First-principles data

Cr4S3Se3 (R3), +0.8% uniaxial strain along [0001]
functional: r²SCAN
magnetic moment: 0.0 μB per atom

NbTa₂N₃ (P6̄, no. 174), (101̄0) in-plane biaxial strain of -0.5%
functional: PBEsol
calculated band gap: 0.0 eV

BaSrIrO4 (I4mm), +2.4% biaxial strain in the (001) plane, other dimensions held
functional: vdW-DF-C09
calculated band gap: 0.0 eV

PbAl2ZrO6 (I-42m)
functional: LDA
remark: doubtful: it includes the strain energy of another functional's geometry
formation energy: -2.9 eV per atom

SrPbLi₂H₆ (P4/mmm, no. 123)
functional: PET-OMat-S (machine-learned potential)
volume: 11 Å³ per atom

CdSiCl₆, 2D sheet
functional: HSE06+D3(BJ)
ionization energy: 8.6 eV

RhNb (Pmma, no. 51)
functional: r²SCAN
lattice constant a: 4.583 Å
lattice constant b: 2.811 Å
lattice constant c: 4.885 Å
density: 10.33 g/cm³
mean distance to the nearest neighbour: 2.742 Å
shortest distance from Nb to its first shell of neighbours: 2.742 Å
measured: a = 4.51, b = 2.813, c = 4.808 Å (diffraction, on the paper's own axes)

Re₈Ti₃Zr (P3m1, no. 156), shear strain of +6.75% between the [112̄0] and [11̄00] directions
functional: PET-OMat-S (machine-learned potential)
energy relative to the unstrained cell: 15.05 meV/atom
shear stress: 4.420 GPa

CoFe₃B₄ (Pm, no. 6), (001) in-plane biaxial strain of -1.5%
functional: PET-OMat-S (machine-learned potential)
energy relative to the unstrained cell: 4.965 meV/atom
mean in-plane stress, positive in tension: -6.759 GPa

Ti₂HfN₃ (P2₁/m, no. 11)
functional: r²SCAN+SOC
density of states within about 0.4 eV of the Fermi level: 0.384 states/eV per atom
energy relative to the P2/m order: -7.013 meV/atom

Al₃GaN₄ (P4̄3m, no. 215), shear strain of +1.8% between the [001] and [110] directions
functional: CHGNet 0.3.0 (machine-learned potential)
lowest optical phonon at the zone centre (negative if imaginary): 205.7 cm⁻¹

LiC (Immm, no. 71), (100) in-plane biaxial strain of -2.25%
functional: PBE
hole mass (harmonic mean over directions): 1.773 m_e
energy relative to the unstrained cell: 5.596 meV/atom
mean in-plane stress, positive in tension: -3.322 GPa